Benchmark for C5H5BrCuIN2 (P21/c)

### Volume
| source | value | notes |
|---|---|---|
| r2SCAN+rVV10 | 12.73 Å³/atom | calculated |
| expt. | 13.26 Å³/atom | 180 K, diffraction |